Computed values

PW91 gives TaCdSe2 in P-6m2 an energy of formation of -0.60 eV per atom.
WC predicts that SbAs in R3m has a density of states within about 0.2 eV of the Fermi level of 0.093 states/eV per atom.
GW (G0W0 from PBE) gives CaMgF4 in Cmmm (uniaxial [100] strain of +1.2%) a calculated band gap of 10.51 eV.
DFT (PBE) predicts that NiAs-type PtSn in P63/mmc has a density of states at the Fermi level of 0.385 states/eV per atom and a mean Fermi velocity of 9.456 10⁵ m/s.
PET-OMat-S (machine-learned potential) predicts that CrP2 in P6/mmm (remark: not the ground state) has an elastic constant C11 of 65.79 GPa, an elastic constant C12 of 240.4 GPa, an elastic constant C13 of 76.47 GPa, an elastic constant C33 of 147.7 GPa and an elastic constant C44 of -55.61 GPa.
Experiment gives unstrained BeSe (sphalerite, F-43m) a density of 4.315 g/cm³. DFT (PBEsol) gives wurtzite beryllium selenide (biaxially strained by +3% in the (0001) plane) a lattice constant a of 3.728 Å, a lattice constant c of 5.910 Å, a density of 4.109 g/cm³, a mean distance to the nearest neighbour of 2.235 Å, a shortest distance from Be to its first shell of neighbours of 2.235 Å and a longest distance from Be to its first shell of neighbours of 2.269 Å.
HSE06@PBE predicts that ZrMoTeO8 in P3m1 has a calculated band gap of 4.94 eV.
DFT-LDA gives Mg2CdHg2Te5 in I-4m2 (biaxially strained by +1.5% in the (110) plane) a mean electron mass of 0.05 electron masses.
DFT-LDA gives ordered Ge0.125Si0.875 in Pm a volume of 20.1 Å³ per atom.
revPBE+D3(BJ) predicts that Mg2CdZnO4 in Pm (remark: doubtful: it includes the strain energy of another functional's geometry) has an energy of formation of -1.86 eV per atom.
PBE+D3(BJ) predicts that NbWS4 in P-6m2 (biaxially strained by +3% in the (0001) plane) has a density of states within about 0.2 eV of the Fermi level of 0.464 states/eV per atom, an energy relative to the unstrained cell of 27.11 meV/atom and a mean in-plane stress, positive in tension of 7.371 GPa.
DFT (PBEsol) gives Ga2ScBN4 in Pm a mean distance from the Sc site to its 4 nearest neighbours of 2.042 Å.
DFT (PBEsol) predicts that Pb8S2Se3Te3 in Pmm2 (uniaxial [001] strain of +2%) has a calculated smallest direct gap of 0.701 eV.
Measurements on ZnCl2 (P21/c) at ambient pressure find a volume of 25.10 Å³/atom (diffraction). PBE+D3(BJ) predicts that ZnCl2 (zinc chloride) in R-3m (at 1.5 gigapascals) has a volume of 20.1 Å³ per atom.
PW91 gives InGa2AlO6 in R3 (+0.5% biaxial strain in the (0001) plane) a mean electron mass of 0.22 electron masses.
PBE+D3(BJ) predicts that ZrMoS4 in P-6m2 (-0.8% biaxial strain in the (0001) plane) has a lowest optical phonon at the zone centre (negative if imaginary) of 26.28 cm⁻¹.
As measured, TiO2 (Pbcn) has a band gap of 3.18 eV (powder, nanostructure, valence-loss EELS and UV-VIS diffuse reflectance). GFN1-xTB (tight binding) predicts that titanium dioxide-II (biaxially strained by +1.5% in the (100) plane) has a calculated band gap of 2.00 eV.
revPBE gives SrHfB4C4 in P4/m a density of states within about 0.2 eV of the Fermi level of 0.089 states/eV per atom.
PBE+rVV10L+U gives Pb2BiTaO6 in P4/mmm a density of states within about 0.2 eV of the Fermi level of 0.198 states/eV per atom.
PET-MAD-S 1.6 (machine-learned potential) gives ordered Mg0.5Zn0.5O in P3m1 a volume of 11.8 Å³ per atom.
DFT (PBE) gives Y2CoBiAs in P6_3/mmc a net moment of 0.19 μB per atom.
DFT (PBE) gives a 2D sheet of BiSb3S6 (uniaxial strain of +2% in the sheet plane, transverse to the shortest primitive vector, no Poisson relaxation) (remark: doubtful) an ionization potential of 5.42 eV.
r2SCAN meta-GGA predicts that Cr3Si-type V3As (biaxially strained by +1% in the (110) plane) has a volume of 13.2 Å³ per atom.
r2SCAN meta-GGA predicts that Ba2SrTi3O9 in Amm2 (uniaxial [100] strain of -2.25%) has a lattice constant a of 3.866 Å, a lattice constant b of 17.07 Å, a lattice constant c of 5.724 Å, a density of 5.713 g/cm³, a mean distance to the nearest neighbour of 2.057 Å and a shortest distance from Sr to its first shell of neighbours of 2.679 Å.